orthorhombic ordered RbSnCl1.5I1.5 (space group Pmmm), under an applied pressure of 1 GPa / PET-OMat-S (machine-learned potential) / cell volume per atom 40.3 Å3/atom
hexagonal WReSe2Te2 (space group P-6m2) / PBE+D3(BJ) / cell volume per atom 21.4 Å3/atom
rhombohedral Li2Ni3Ga (space group R-3m), (10-10) biaxial strain, ε = -1% / PBEsol / cell volume per atom 12.5 Å3/atom
NiZnAl2 (space group P21/m), +1% biaxial strain in the (010) plane / PBE / cell volume per atom 14.5 Å3/atom
wurtzite ZnS, ε_[11-20] = +1.6%, uniaxial / LDA / cell volume per atom 18.7 Å3/atom; vs observed: unstrained ZnS (P63mc): volume 19.81 Å³/atom (diffraction)
cubic PbSe (space group Pm-3m) / rev-vdW-DF2 / cell volume per atom 26.4 Å3/atom; vs observed: PbSe (Fm-3m): volume 28.67 Å³/atom (298 K, diffraction)
orthorhombic PtNiSi2 (space group Pmn21), (001) biaxial strain, ε = -1.6% / LDA / cell volume per atom 13.1 Å3/atom
tetragonal RuNiGaAl (space group P4mm), (001) biaxial strain, ε = -3% / PET-OMAD-S (machine-learned potential) / cell volume per atom 12.2 Å3/atom
monoclinic ordered TiTa0.5Nb0.5Si4 (space group Cm), ε_[001] = +0.5%, uniaxial / PBEsol / cell volume per atom 14.3 Å3/atom
tetragonal PbZrO3 (space group P4mm) / PW91 / cell volume per atom 14.9 Å3/atom; vs observed: PbZrO3 (Pbam): volume 14.27 Å³/atom (100 K, diffraction)
orthorhombic LiSbO2 (space group Pmma) / PET-OMAD-S+D3(BJ) (machine-learned potential) (remark: doubtful: it relaxed to a cell whose proportions differ from the given one's by over 8%) / cell volume per atom 12.1 Å3/atom
hexagonal WO3 (space group P6/mmm), ε_[1-100] = +3%, uniaxial / PET-OMAD-S (machine-learned potential) / cell volume per atom 15.4 Å3/atom; vs observed: unstrained WO3 (P6/mmm): volume 14.99 Å³/atom (diffraction)